DFT results

Within HSE06+D3, MgNiO₂ (P4/mmm, no. 123) is found to have an average volume per atom of 8.9 Å3/atom.
Experimentally, InBr3 (C2/m) has a volume of 30.33 Å³/atom (diffraction). Within HSE06+D3, InBr3 (P63/mmc) is found to have an average volume per atom of 34.1 Å3/atom.
ordered Ba₀.₅Sr₀.₅O₂ (P4/mmm, no. 123) was studied in HSE06, where its average volume per atom equals 15.4 Å3/atom.
Ba₂S₂O₇ (Pm, no. 6) was studied in r2SCANh, where its average volume per atom equals 15.5 Å3/atom.
Within r2SCAN, U₃P₃S (R3̄, no. 148) is found to have an average volume per atom of 20.9 Å3/atom.
As measured, MnTe2 (Pa-3) has a volume of 27.89 Å³/atom (diffraction). Within r2SCAN, manganese ditelluride (MnTe₂) (P3̄m1, no. 164) is found to have an average volume per atom of 27.3 Å3/atom.
As measured, B2O3 (P3121) has a volume of 9.05 Å³/atom (diffraction). B2O3 (I213) was studied in HSE06, where its average volume per atom equals 43.9 Å3/atom.
Fe2B2O5 (P-1) was studied in r2SCAN, where its average volume per atom equals 10.0 Å3/atom.